Computed values

Formula & Space group & measured & Method & Atomic volume [Å^3/atom] \\
\hline
CaGa$_{2}$O$_{4}$ & Fd$\bar{3}$m & CaGa2O4 (P21/c): volume 13.29 Å³/atom (diffraction) & BEEF-vdW & 12.3 \\